Simulation summary

compound & space group & system & functional & remark & calculated direct band gap [eV] & observed \\
\hline
zinc-blende InP & F-43m & -2% uniaxial strain along [111] & HSE06 hybrid DFT & - & 1.226 & unstrained InP (cubic (-43m), F-43m): band gap 1.35 eV \\
Si$_2$O$_3$ (silicon sesquioxide) & Cmcm, no. 63 & - & DFT-LDA & - & 0.840 & - \\
In$_3$AlSb$_4$ & Pmm2, no. 25 & +1.5% biaxial strain in (100), no Poisson relaxation & revTPSS & doubtful: the gap is so narrow that the bands may be crossed or inverted & 0.125 & - \\
GeTiO$_4$ & Cmmm, no. 65 & - & GW (G0W0 from PBEsol) & - & 2.805 & - \\
GeP (germanium phosphide) & - & 2D sheet, biaxial in-plane strain ε = +2.4% & DFT (PBEsol) & - & 1.619 & - \\
In$_5$Ga$_3$Se$_8$ & P3m1, no. 156 & - & rev-vdW-DF2 & - & 0.155 & - \\
Te & P3121 & - & r2SCAN meta-GGA & - & 0.529 & band gap 0.33 eV (hexagonal) \\
InGaN$_2$ & R-3m, no. 166 & keeping the InAlN$_2$ lattice & DFT (PBE) & - & 0.973 & In0.5Ga0.5N (alloy, wurtzite, P63mc): band gap 1.75 eV (film, 295 K, optical absorption) \\
diamond (carbon) & - & - & HSE06@PBE & - & 6.898 & smallest direct gap 7.3 eV (diamond) \\
ScInN$_2$ & P4/mmm, no. 123 & +1.5% [001] uniaxial strain & GW (G0W0 from LDA) & - & 1.676 & - \\
PbSiP$_2$ & P3m1, no. 156 & - & HSEsol & - & 1.592 & - \\
LaInO$_3$ (lanthanum indate) & P3m1, no. 156 & - & DFT (PBE) & - & 1.674 & - \\
GaBAsP & R3m, no. 160 & - & rev-vdW-DF2 & - & 1.113 & - \\
GeSb$_2$Te$_4$ (GST124) & R3m, no. 160 & +3% biaxial strain parallel to (0001) & HSE06 hybrid DFT & doubtful: the step to a band edge, which was taken from another method's bands, may not hold here & 0.346 & - \\
In$_4$AlP$_5$ & R3m, no. 160 & -2% [0001] uniaxial strain & r²SCAN+rVV10 & - & 1.526 & Al0.2In0.8P (P63mc): band gap 1.8 eV (nanostructure, 300 K, broad cathodoluminescence peak assigned to the shell) \\
InGa$_2$P$_3$ & P3m1, no. 156 & - & DFT (PBEsol) & - & 0.936 & - \\
Ti$_2$SiGeO$_8$ & Imm2, no. 44 & - & GW (G0W0 from PBE) & - & 3.138 & - \\
HgMgS2 & P3m1 & - & GW (G0W0 from PBE) & - & 1.540 & - \\
Ge$_5$STe$_4$ & Cm, no. 8 & - & HSE06@PBE & - & 0.973 & - \\
GaSbSe$_3$ & Pnma, no. 62 & - & r²SCAN0 & - & 2.437 & - \\
MgZn$_2$SeTe$_2$ & Imm2, no. 44 & -2.4% biaxial strain parallel to (001) & PBE+D3(BJ) & - & 1.451 & - \\
ZrSiO$_4$ (zirconium silicate) & F-43m, no. 216 & - & HSE03 & - & 6.146 & - \\
Li2NbBiO6 & R-3 & -2% biaxial strain in the (11-20) plane & DFT (PBEsol) & - & 1.873 & - \\
Bi$_4$SSe$_2$Te$_3$ & - & 2D sheet & WC & - & 1.224 & - \\